First-principles data

When RuAl (Pm-3m) is measured, the bulk modulus is 208 GPa (polycrystal, experimental column of Table 8). We ran DFT (PBEsol) on RuAl (R-3m) and found that its bulk modulus is 221 GPa.

When ordered Al0.5Ga0.5F3 (R-3) is calculated with PET-OMAD-S (machine-learned potential), the bulk modulus is 36 GPa.

We ran DFT (PBEsol) on ordered BaTe0.25Se0.75 (Pm-3m) and found that its bulk modulus is 37 GPa.

We ran DFT (PBEsol) on ordered AlP0.75As0.25 (R3m) and found that its bulk modulus is 83 GPa.

We ran DFT (PBEsol) on rutile IrO2 and found that its bulk modulus is 301 GPa.

When Cd2HgSe3 (I-4m2) is calculated with DFT (PBEsol), the bulk modulus is 52 GPa.

We ran DFT (PBEsol) on RbAgBr2 (P4/mmm) and found that its bulk modulus is 25 GPa.

When TaMo3 (Fm-3m) is calculated with DFT (PBEsol), the bulk modulus is 265 GPa.

We ran DFT (PBEsol) on Sn3PbTe4 (Pm-3m) and found that its bulk modulus is 48 GPa.

When TiNbMo2 (P2/m) is calculated with DFT (r2SCAN), the bulk modulus is 201 GPa.

We ran DFT (PBEsol) on B2NAs (P-4m2) (+1% biaxial strain in the (100) plane) and found that its bulk modulus is 193 GPa.

When Cr (bcc, Im-3m) at ambient pressure is measured, the bulk modulus is 160 GPa. We ran PET-OMAD-S (machine-learned potential) on Cr (Im-3m) (at 2 GPa) and found that its bulk modulus is 256 GPa.

We ran DFT (PBEsol) on Mg8PbGe3 (Pm-3m) and found that its bulk modulus is 49 GPa.

When Y (P63/mmc) is measured, the bulk modulus is 41.4 GPa (hexagonal, single crystal, 300 K, Reuss value from single-crystal elastic constants). When hcp Y (P63/mmc) is calculated with DFT (r2SCAN), the bulk modulus is 41 GPa.

When L12 Pd3Pt (Pm-3m) is calculated with DFT (PBEsol), the bulk modulus is 227 GPa.

Experiment gives NiTe (P63/mmc) a bulk modulus of 103 GPa. When NiAs-type NiTe is calculated with DFT (PBEsol), the bulk modulus is 119 GPa.

When NaCl (Fm-3m) at ambient pressure is measured, the bulk modulus is 25.3 GPa. We ran PET-OMAD-S (machine-learned potential) on NaCl (at a pressure of 6 GPa) and found that its bulk modulus is 52 GPa.

When BaSe (Fm-3m) is measured, the bulk modulus is 36 GPa (rock-salt). We ran DFT (PBEsol) on NaCl-type BaSe and found that its bulk modulus is 40 GPa.

When Ba2NH (R-3m) (under biaxial strain of -0.5% in the (0001) plane) is calculated with DFT (PBEsol), the bulk modulus is 38 GPa.

When CsCl-type YAu is calculated with PET-OMAD-S (machine-learned potential), the bulk modulus is 89 GPa.

Experiment gives TlCl (Pm-3m) a bulk modulus of 23.5 GPa. We ran DFT (PBE) on rock-salt TlCl and found that its bulk modulus is 18 GPa.

In the lab, unstrained BeSe (F-43m) shows a bulk modulus of 92.2 GPa. When B3 BeSe (under biaxial strain of -1.5% in the (001) plane) is calculated with DFT (PBEsol), the bulk modulus is 86 GPa.

We ran DFT (PBE) on ordered Cs0.75K0.25Br (Pm-3m) and found that its bulk modulus is 11 GPa.

When CaTl3 (Pm-3m) is calculated with PET-OMAD-S (machine-learned potential), the bulk modulus is 37 GPa.